First-principles data

According to PBE, ZnKP (space group P63/mmc, No. 194) ((0001) biaxial strain, ε = +1%) has a computed band gap of 0.86 eV.
According to revTPSS, GaNbCGe (space group R3m) has a computed band gap of 0.00 eV.
According to PBE, SnHfSrCaO6 (space group Pmmm, No. 47) has a computed band gap of 3.33 eV.
At the PBEsol level, ScBa2Au3O7 (space group Pmmm) (at 8 GPa) shows a computed band gap of 0.00 eV.
At the GLLB-SC level, Hf2ScKO6 (space group Amm2, No. 38) (2.5 GPa) shows a computed band gap of 6.37 eV.
According to HSE06@PBE, orthorhombic barium iodide has a computed band gap of 4.40 eV.
According to PBE0@PBE, CdZnSeTe (space group R3m) (on the lattice of MgZnSeTe) has a computed band gap of 2.36 eV.
According to HSE06@PBE, Sn3GeSe4 (space group Pm) (+1% biaxial strain in the (001) plane) has a computed band gap of 1.07 eV.
At the GLLB-SC level, GeSi2O6 (space group C222) shows a computed band gap of 7.74 eV.
At the LDA level, cristobalite-type boron arsenate shows a computed band gap of 4.92 eV.
According to HSE06@PBE, h-BN (space group P63/mmc) has a computed band gap of 4.82 eV. Experimentally, it has a band gap of 6.4 eV (hexagonal, approximate).
According to PBEsol, La2CuSi (space group P4/mmm) has a computed band gap of 0.00 eV.
According to PBE+D3(BJ), In4Se3S (space group P3m1, No. 156) (+0.5% uniaxial strain parallel to [1-100]) has a computed band gap of 0.37 eV.
According to LDA, NbHfO4 (space group P-4m2, No. 115) ((001) biaxial strain, ε = +2%) has a computed band gap of 0.00 eV.
At the rev-vdW-DF2 level, Sn4Pt (space group Ccce, No. 68) ((001) biaxial strain, ε = +1.5%) shows a computed band gap of 0.00 eV. Experiment gives unstrained Sn4Pt (orthorhombic Sn4Pt type, Ccce) a band gap of 0 eV (metallic, no gap).
At the PBE level, MoNbS4 (space group P-6m2, No. 187) shows a computed band gap of 0.00 eV.